Computed values

Formula, Symmetry, System, experimental value, Functional, Remark, Result
MgGeO3, "R32, no. 155", at 2 GPa, "MgGeO3 (Pbca) at ambient pressure: optical gap 5.68 eV (polycrystal, 295 K, diffuse reflectance)", HSE06@PBE, -, calculated E_g (direct) 4.591 eV
Ag-In-Sn compound Ag6InSn, "Pmm2, no. 25", -, -, r2SCAN meta-GGA, doubtful, DOS within ~0.2 eV of E_F 0.308 states/eV per atom
RbLiS (rubidium lithium sulfide), "P6_3/mmc, no. 194", on the lattice of KLiS, -, PET-OMAD-S+D3(BJ) (machine-learned potential), -, Voigt–Reuss–Hill shear modulus 25.07 GPa; Hill Young's modulus E_H 63.87 GPa; elastic stiffness constant C11 79.04 GPa; elastic stiffness constant C12 29.56 GPa; elastic stiffness constant C13 37.36 GPa; elastic stiffness constant C33 59.14 GPa
HfSnS4 (hafnium tin sulfide), "C2/c, no. 15", -, -, PET-OMAD-S (machine-learned potential), -, formation energy per atom -0.86 eV per atom
NbP (niobium phosphide), "I4_1md, no. 109", at 7.5 GPa, -, GGA-PBE, -, lowest zone-center optical phonon frequency (negative if imaginary) 184.3 cm-1
Zn2SeTe, "Pm, no. 6", Pm order with 44% unlike pairs, -, PET-OMat-S (machine-learned potential), -, V/N 26.6 Å³/atom
La2MoSbSe2, "P-4m2, no. 115", -, -, GGA-PBE, -, lattice constant a 4.064 Å; cell parameter along the c axis 9.664 Å; D_calc 6.797 g/cm^3; ⟨d_NN⟩ 2.955 Å; shortest center-to-vertex distance in the Sb coordination polyhedron 2.874 Å; maximum first-shell Sb–neighbour separation r_max 2.874 Å
AlB3N3P, "Pmm2, no. 25", at 3 GPa, -, PBEsol+D3, -, calculated energy gap 1.11 eV
antiperovskite Ca3NBi, Pm-3m, -, -, GGA-PBE, doubtful: the gap is so narrow that the bands may be inverted, conduction-band effective mass 0.11 mₑ
Ni3GeSi2, "Pmm2, no. 25", -, -, RPBE, -, calculated energy gap 0.00 eV
VPt2Se4Te2, C2/m, +1.6% uniaxial strain along [010], -, PBE+D3(BJ), -, maximum first-shell Se–neighbour separation r_max 2.577 Å; mean strain normal to the load axis -0.614 %
BN, -, "2D sheet, +3% biaxial strain in its plane", -, HSE06 hybrid DFT, -, calculated E_g (direct) 5.890 eV
WO3 (tungsten oxide), "Pm-3m, no. 221", -1% uniaxial strain along [110], "unstrained WO3 (P21/c): smallest direct gap 3.5 eV (direct optical gap, photoelectrochemical)", B3LYP, -, calculated E_g (direct) 3.044 eV
lithium formate monohydrate (LiCH3O3), -, "-1.5% biaxial strain in the (001) plane, other dimensions held", -, PBE+D3(BJ), doubtful, directional harmonic mean hole mass ⟨1/m_h*⟩⁻¹ 4.973 mₑ
antiperovskite Co3SnC, "Pm-3m, no. 221", -2.4% biaxial strain in the (001) plane, -, WC, -, DOS within ~0.2 eV of E_F 0.847 states/eV per atom; spin polarization around the Fermi energy 1.64 %; highest spin magnetic moment among all atomic sites 0.550 μB; E_strained − E_unstrained 17.84 meV per atom; avg. in-plane stress (+ = tension) -10.81 GPa
TiVS4 (titanium vanadium sulfide), "P-3m1, no. 164", -, -, DFT-LDA, -, magnetic moment 0.00 μB/atom
Cs2MnNiI6, P-3m1, -1.2% uniaxial strain along [1-100], -, GGA-PBE, -, magnetic moment 0.30 μB/atom
InBAlN3, "P2_1, no. 4", -3.6% uniaxial strain along [010], -, GGA-PBEsol, -, V/N 9.7 Å³/atom
AgGaOS, "Pmm2, no. 25", -3.6% biaxial strain in the (010) plane, -, GGA-PBEsol, -, V/N 16.3 Å³/atom
Cu2ZnSiS4, "Pmn2_1, no. 31", -, -, PET-OMat-S (machine-learned potential), -, formation energy per atom -0.56 eV per atom
Mg2CdZnO4 (magnesium cadmium zinc oxide), "P3m1, no. 156", +2.25% shear strain between [1-100] and [0001], -, PBE0@PBE, -, calculated energy gap 3.14 eV
α-alane (AlH3), -, -1% uniaxial strain along [0001], "unstrained AlH3 (Pnnm): volume 9.52 Å³/atom (293 K, diffraction)", PET-OMAD-S (machine-learned potential), -, V/N 8.0 Å³/atom
AgAl5Se8 (silver aluminum selenide), "F-43m, no. 216", -, -, PBE+D3, -, directional harmonic mean hole mass ⟨1/m_h*⟩⁻¹ 0.738 mₑ
monoclinic CoSb2, "P2_1/c, no. 14", -, -, GGA-PBE, -, V/N 20.4 Å³/atom
B2Al3P2As3, "Imm2, no. 44", -, -, GGA-PBEsol, -, D_calc 3.591 g/cm^3; ⟨d_NN⟩ 2.222 Å; lattice constant a 3.643 Å; unit-cell edge length b 3.644 Å; cell parameter along the c axis 27.12 Å; average distance from the B site to its 4 nearest neighbors 2.129 Å
LiPdO6Cl, P312, -, -, GGA-PBE, -, elastic stiffness constant C33 74.07 GPa; elastic stiffness constant C44 4.68 GPa; ν_VRH 0.332
AgCuCoSn, Pmm2, -, -, r2SCAN meta-GGA, -, calculated energy gap 0.00 eV
In6As5N, P31m, "+2.4% biaxial strain in the (0001) plane, other dimensions held", -, GGA-PBEsol, -, E_strained − E_unstrained 12.68 meV per atom; avg. in-plane stress (+ = tension) 3.228 GPa
Pd-Ni-Zn-Ag compound PdNiZnAg, "Cm, no. 8", -, -, SevenNet-l3i5 (machine-learned potential), -, bulk elastic modulus 129 GPa
Fe-Ga-Bi compound Fe3GaBi, "R-3m, no. 166", +0.8% biaxial strain in the (0001) plane, -, GGA-PBE, -, magnetic moment 1.28 μB/atom
AgSb2Au, Cmmm, at 1.5 GPa, -, GGA-PBE, -, V/N 23.3 Å³/atom
SnGeSe2, "R-3m, no. 166", -1% biaxial strain in the (0001) plane, -, PET-OMAD-S (machine-learned potential), -, V/N 23.5 Å³/atom